We ran PET-OMat-S (machine-learned potential) on Hf2Zr5CN6 [Cm] and found that its ΔH$_{f}$ is -1.72 eV atom⁻¹.
We ran revTPSS on PtSi (platinum silicide) [P6$_{3}$/mmc] and found that its ΔH$_{f}$ is -0.56 eV atom⁻¹. In the lab, PtSi (Pnma) shows a formation enthalpy of -120 kJ/mol (298.15 K).
When paraelectric lithium tantalate is calculated with DFT-PBE, the ΔH$_{f}$ is -2.72 eV atom⁻¹. In the lab, LiTaO3 (hexagonal, R3c) shows a formation enthalpy of -1419.2 kJ/mol (298 K).
When Ag$_{2}$ZnSnO$_{4}$ [P-3m1] is calculated with DFT-PBEsol, the ΔH$_{f}$ is -0.78 eV atom⁻¹.
When Sn2CO6 [C2] is calculated with DFT-r2SCAN (remark: doubtful: it includes the strain energy of another functional's geometry), the ΔH$_{f}$ is -1.37 eV atom⁻¹.
When ordered Hg$_{0.5}$Zn$_{0.5}$Te [P6$_{3}$mc] is calculated with r2SCAN+SOC, the ΔH$_{f}$ is -0.37 eV atom⁻¹.
When InGaNSb [Pm] is calculated with PET-OMAD-S (machine-learned potential), the ΔH$_{f}$ is 0.07 eV atom⁻¹.
We ran PET-OMat-S (machine-learned potential) on AgNiPI [R3m] and found that its ΔH$_{f}$ is 0.08 eV atom⁻¹.
We ran DFT (LDA) on ScRe$_{6}$Ge$_{6}$ [P6/mmm] and found that its ΔH$_{f}$ is 0.13 eV atom⁻¹.
We ran DFT-PBE on In$_{2}$BAl$_{2}$N$_{5}$ [R3m] and found that its ΔH$_{f}$ is -0.37 eV atom⁻¹.
We ran DFT-PBEsol on MgIn$_{2}$GeO$_{6}$ [P-6m2] and found that its ΔH$_{f}$ is -1.79 eV atom⁻¹.
We ran DFT-PBE on TiCrCo$_{4}$ [F-43m] and found that its ΔH$_{f}$ is -0.06 eV atom⁻¹.
When ordered Sn$_{0.5}$Si$_{0.5}$O$_{2}$ [P-42$_{1}$m] is calculated with SevenNet-l3i5 (machine-learned potential), the ΔH$_{f}$ is -2.01 eV atom⁻¹.
We ran MACE-MPA-0 (machine-learned potential) on GeY$_{2}$S$_{4}$ [I-4m2] and found that its ΔH$_{f}$ is -1.46 eV atom⁻¹.
We ran PET-OMat-S (machine-learned potential) on GeSb$_{2}$S$_{2}$Te$_{2}$ [Imm2] and found that its ΔH$_{f}$ is -0.07 eV atom⁻¹.
We ran PBE+U on PdMnO$_{3}$ [Pmma] and found that its ΔH$_{f}$ is -1.35 eV atom⁻¹.